Simulation summary

compound  space group  case  method  remark  result  experimental value
CdHgSe8Si2Tl4  #111  -  PET-OMat-S (machine-learned potential)  without LO-TO splitting  highest zone-center phonon 388 cm-1  -
Al6CuIr2Pt3  #65  -  PBEsol  -  density of states within about 0.4 eV of the Fermi level 0.262 states/eV per atom  -
C5Ca4FeNi2  #12  +3% biaxial strain parallel to (001)  HSE06  not the ground state  density of states within about 0.4 eV of the Fermi level 0.148 states/eV per atom; spin polarisation near the Fermi level -2.06 %; largest spin moment on one atom 2.854 μB  -
MgPb3Sn2Te6  #156  -  HSE06  -  computed smallest direct gap 0.755 eV  -
Ca2N3PSnTi  #6  -  r2SCAN  -  formation energy -0.91 eV/atom  -
CCl3F3Si  #12  -  r²SCAN+rVV10  -  computed band gap 6.75 eV  -
AlGa3P2As2  Cm  at 2 GPa  HSE06@PBE  -  computed band gap 1.95 eV  -
C3H6N8  #2  -  HSE06+D3(BJ)  -  computed smallest direct gap 5.335 eV  -
CdSe  Fm-3m  -  r²SCAN+D3(BJ)  -  longitudinal speed of sound in a polycrystal 4.167 km/s; transverse speed of sound in a polycrystal 2.251 km/s; elastic Debye temperature 264.5 K  CdSe (P63mc): longitudinal speed of sound = 3.63 km/s, transverse speed of sound = 1.54 km/s (single crystal, 300 K, piezoelectrically active shear mode), Debye temperature = 182 K
BaIn2  Imma  -  MACE-MPA-0 (machine-learned potential)  -  shear modulus (Hill average) 17.90 GPa; Young's modulus (Hill average) 44.57 GPa; Poisson's ratio (Hill average) 0.245; longitudinal speed of sound in a polycrystal 2.935 km/s; transverse speed of sound in a polycrystal 1.706 km/s; elastic Debye temperature 175.7 K  -
Ag2CoSn4  #12  -  optB88-vdW  doubtful: it includes the strain energy of another functional's geometry  formation energy 0.00 eV/atom  -
C2H12Ga2N2  #14  pressure: 2 GPa  r²SCAN+D4  -  electron effective mass 1.43 m_e  -